Simulation summary

Crystal; Symmetry; Case; Theory; Remark; Result; experiment
rhombohedral CaCrF6; R-3; -; HSE06; doubtful: it relaxed to a cell whose proportions differ from the given one's by over 8%; volume 16.4 Å³ per atom; volume = 14.54 Å³/atom (diffraction)
CaAgZnSi2; I-4m2; -; MACE-MPA-0 (machine-learned potential); without LO-TO splitting; top optical phonon 430 cm⁻¹; -
trigonal ordered ZrSe1.2Te0.8; P-3m1; (0001)-plane biaxial strain: +1%, cell clamped out of plane; HSE06; -; computed band gap 0.00 eV; -
trigonal Sr3Nb2TiO9; P-3m1; -; r2SCAN; -; bulk modulus 187 GPa; -
rock salt CdO; -; +0.8% biaxial strain parallel to (001); PBEsol; -; "density of states within about 0.2 eV of the Fermi level 0.213 states/eV per atom; mean Fermi velocity 2.319 10⁵ m/s; energy relative to the unstrained cell 0.990 meV/atom; mean in-plane stress, positive in tension 1.577 GPa"; -
URuGa; P-62m; +0.75% uniaxial strain along [0001]; r2SCAN; -; "density of states within about 0.2 eV of the Fermi level 1.055 states/eV per atom; spin polarisation near the Fermi level 31.84 %; largest spin moment on one atom 1.978 μB"; -
trigonal Yb2O2Te; P-3m1; under an applied pressure of 3 GPa; r2SCAN; -; mean electron mass 0.37 electron masses; -
trigonal Zr3NbGa2C2; P3m1; -; PBEsol; -; density of states within about 0.4 eV of the Fermi level 0.374 states/eV per atom; -
Mg7Tl; P-6m2; -; MACE-MPA-0 (machine-learned potential); -; "elastic constant C44 15.01 GPa; Poisson's ratio (Hill average) 0.303; longitudinal speed of sound in a polycrystal 4.068 km/s; transverse speed of sound in a polycrystal 2.162 km/s; elastic Debye temperature 252.4 K"; -
triclinic C10H5Cl2NO2; P-1; -; r2SCAN-L; doubtful; mean electron mass 7.82 electron masses; -
AlWTiHf2N5; Imm2; -; MACE-MPA-0 (machine-learned potential); -; bulk modulus 256 GPa; -
orthorhombic ordered CaMgSi0.5Ge0.5; Pmn2_1; -; HSE06; -; "density 2.756 g/cm³; mean distance to the nearest neighbour 2.864 Å"; -
rhombohedral CuMoF6; R-3; -; CHGNet 0.3.0 (machine-learned potential); -; volume 13.8 Å³ per atom; -
tetragonal ScAgOSe; P4/nmm; -; HSE06; -; computed smallest direct gap 2.128 eV; -
tetragonal Ag5Zn3; P4/mmm; -; SOGGA11; -; density of states within about 0.2 eV of the Fermi level 0.276 states/eV per atom; -
orthorhombic ordered W0.75Mo0.25O3; Pmm2; +0.5% biaxial strain parallel to (010); PBEsol; -; computed smallest direct gap 0.323 eV; -
tetragonal Ga2S3; I4_1md; +1% [001] uniaxial strain; PBEsol; -; "hole mass (harmonic mean over directions) 0.600 m_e; energy relative to the unstrained cell 0.226 meV/atom; uniaxial stress, positive in tension 0.496 GPa"; -
orthorhombic Ag2BiScSe4; Amm2; -; vdW-DF-cx; -; energy of formation -0.52 eV per atom; -
monoclinic Cu2CdSiS2Se2; C2; [100]–[010] shear strain: +2.25%; HSE06; -; computed band gap 1.88 eV; -
monoclinic YLuFe2CGe2; Cm; -; r2SCAN; -; density of states within about 0.2 eV of the Fermi level 0.494 states/eV per atom; -
tetragonal Sr2Ag2NiO2Se2; I4/mmm; -; MACE-MPA-0 (machine-learned potential); -; "elastic constant C44 20.52 GPa; Poisson's ratio (Hill average) 0.240; longitudinal speed of sound in a polycrystal 3.515 km/s; transverse speed of sound in a polycrystal 2.055 km/s; elastic Debye temperature 253.9 K"; -
orthorhombic Zn2OCl2; Fddd; -; r2SCAN; -; volume 16.9 Å³ per atom; -
monoclinic BaSeP2O8; C2/m; -1.5% biaxial strain parallel to (001); MACE-MPA-0 (machine-learned potential); -; "energy relative to the unstrained cell 2.871 meV/atom; mean in-plane stress, positive in tension -2.107 GPa"; -
TeSe; Fm-3m; -; RPA@r2SCAN; doubtful: it includes the strain energy of another functional's geometry; energy of formation 0.18 eV per atom; -